alpha-cristobalite SiO2 in P43212, (001) surface, 5.3 Å film / PBEsol / computed smallest direct gap: 3.398 eV [measured: bulk SiO2 (P42/mnm): optical gap 8.75 eV (single crystal, 290 K, optical absorption threshold)]
tetragonal FeCu(110) slab in #123, 5.2 Å film / RPBE (remark: doubtful: it includes the strain energy of another functional's geometry) / surface energy: 1.6 J/m²
orthorhombic TiIrO$_{4}$(100) slab in #65, 12.8 Å film / PBE (remark: doubtful: it includes the strain energy of another functional's geometry) / surface energy: 1.3 J/m²
SbAsI6 in R3 / r2SCAN+D3(BJ) / formation energy: -0.6 eV per atom
Ba3MgNb2O9 in P-3m1 / PBEsol / computed widest gap near the Fermi level: 2.839 eV / computed gap between filled and empty levels: 2.839 eV
Ta4NbN5 in P-6m2 / r2SCAN / density of states within about 0.4 eV of the Fermi level: 0.048 states/eV per atom
monoclinic Li$_{3}$AlGa$_{2}$O$_{6}$ in #12 / PBE / hole mass (harmonic mean over directions): 1.556 m_e
B2 KCl in Pm-3m, (110) surface, 8.1 Å film / PBEsol / electron affinity: 1.4 eV [measured: KCl (Fm-3m): electron affinity 0.413 eV]
4H-germanium(0001) slab in #194, 20.0 Å film, hydrogen-capped / revPBE (remark: doubtful: it includes the strain energy of another functional's geometry) / surface energy relative to the bulk and H2 molecules: 0.260 J/m²
tetragonal NaZnAs(100) slab in #129, 10.3 Å film / HSE06@PBE / electron affinity: 3.3 eV
monoclinic InSb$_{3}$Te$_{6}$ in #8, 2D sheet, 2 layers / PBE+D3(BJ) / mean distance to the nearest neighbour: 2.991 Å / height between the outermost atoms: 17.31 Å / mean spacing of the layers: 9.969 Å
HfNi2Sb in P63/mmc, (10-10) surface, 7.3 Å film / RPBE (remark: doubtful: it includes the strain energy of another functional's geometry) / surface energy: 1.9 J/m²
monoclinic Zn$_{3}$STe$_{2}$(010) slab in #8, 18.9 Å film / PBE / mean distance to the nearest neighbour: 2.471 Å / distance between the film's outermost nuclei: 17.79 Å / shortest distance between two atoms: 2.307 Å
cubic ordered Sn$_{0.25}$Si$_{0.75}$C in #215, gallium on the tin site, 1 in 8 / PBE+D3(BJ) (remark: doubtful: it includes the strain energy of another functional's geometry) / substitution energy: -0.3 eV
orthorhombic ordered SnS$_{1.5}$Se$_{0.5}$ in #44, neutral sulfur-on-selenium antisite defect, 24-atom cell / HSE06@PBE / computed widest gap near the Fermi level: 1.408 eV / computed gap between filled and empty levels: 1.408 eV
monoclinic ordered Hf$_{0.5}$Zr$_{0.5}$Se$_{2}$ in #12, 2D sheet, 2 layers / HSE06 / electron affinity: 5.0 eV
cubic BN (boron nitride) in #216, zinc on the boron site, 1 in 27 / r2SCAN+rVV10 / substitution energy: 7.3 eV
trigonal TaNb$_{3}$N$_{4}$Br$_{4}$ in #156 / LDA / density of states within about 0.4 eV of the Fermi level: 0.440 states/eV per atom / energy of mixing from NbNBr and TaNBr in the P3m1 structure: -8.630 meV/atom
InGaO3 in R-3 / PBE+D3 / computed band gap: 1.9 eV [measured: InGaO3 (β-Ga2O3 type, C2/m): band gap 3.3 eV (approximate)]
HfTeS2 in P21/m, sheet, 2 layers / RPBE / density of states within about 0.2 eV of the Fermi level: 0.133 states/eV per atom
spinel magnesium indate / PBE / formation energy: -1.9 eV per atom
hexagonal BiPd in #194, neutral bismuth vacancy, 32-atom cell, Pd-rich / PET-MAD-S 1.6 (machine-learned potential) / formation energy: 1.2 eV
rhombohedral ordered Sn$_{0.4}$Si$_{0.6}$ in #160 / r2SCAN / density of states within about 0.4 eV of the Fermi level: 0.103 states/eV per atom
Mg2SiO4 in Fd-3m / r2SCAN / volume: 9 Å³ per atom [measured: volume 9.36 Å³/atom (diffraction)]